First-principles data

[r²SCAN+U] F12 Ni5 (P2/m, #10): net magnetic moment μ = 0.00 μB per atom
[r²SCAN+U] O8 P4 Sr1 V2 (C2/m, #12): net magnetic moment μ = 0.00 μB per atom
[r²SCAN+U+rVV10] F1 I6 Li4 V1 (Cm, #8) (remark: the magnetic order is undecided): net magnetic moment μ = 0.00 μB per atom
[r2SCAN] B2 In1 Ti2 (P6̄m2, #187): net magnetic moment μ = 0.00 μB per atom
[r2SCAN] L10 CoPt: net magnetic moment μ = 1.23 μB per atom [experiment: net moment 1.2 μB/atom]
[r²SCAN+rVV10] Ra2BaCl6 (P-62m): net magnetic moment μ = 0.00 μB per atom
[r2SCAN] μ-W₆Co₇: net magnetic moment μ = 0.46 μB per atom
[r2SCAN] Rb4Fe4O7F2 (P321): net magnetic moment μ = 0.00 μB per atom
[HSEsol] defect chalcopyrite CdAl₂Te₄ (I4̄, #82): net magnetic moment μ = 0.00 μB per atom
[HSE06] Al1 La3 O6 (Cmc2₁, #36): net magnetic moment μ = 0.00 μB per atom
[r²SCAN+rVV10] As2 Cd3 Sn1 Te2 (Pmc2₁, #26): net magnetic moment μ = 0.00 μB per atom
[PBE] Bi1 Cs3 (P2₁3, #198): net magnetic moment μ = 0.00 μB per atom